Simulation summary

Q: What does PBE+U give for MnCuLiO3 in C2/m, no. 12?
A: The unit-cell parameter a is 5.321 Å, the b-axis length is 8.757 Å, the lattice parameter c is 5.471 Å and the cell angle beta (conventional cell) is 114.7 degrees.

Task: estimate the DFT-r2SCAN result for SnPdAg2 in Pm, no. 6 (-1% biaxial strain in the (100) plane).
Answer: unit-cell parameter a 5.250 Å, b-axis length 4.678 Å, lattice parameter c 5.759 Å, ρ_calc 10.35 g/cm^3, average nearest-neighbour interatomic distance 2.802 Å and shortest bond length from Sn to its first coordination sphere 2.769 Å

Q: What does DFT-PBEsol give for Al5B2P7 in Imm2 (-1.5% biaxial strain in the (001) plane)?
A: The unit-cell parameter a is 3.577 Å, the b-axis length is 25.34 Å, the lattice parameter c is 5.341 Å, the ρ_calc is 2.561 g/cm^3, the average nearest-neighbour interatomic distance is 2.166 Å and the shortest bond length from B to its first coordination sphere is 1.981 Å.

Q: What does DFT-PBE give for Co-åkermanite (CoCa2Si2O7) (no spin)?
A: The unit-cell parameter a is 7.963 Å, the lattice parameter c is 4.981 Å, the ρ_calc is 3.231 g/cm^3 and the average nearest-neighbour interatomic distance is 1.788 Å.
Experiment gives CoCa2Si2O7 (P-421m) a = 7.826, c = 5.015 Å (diffraction).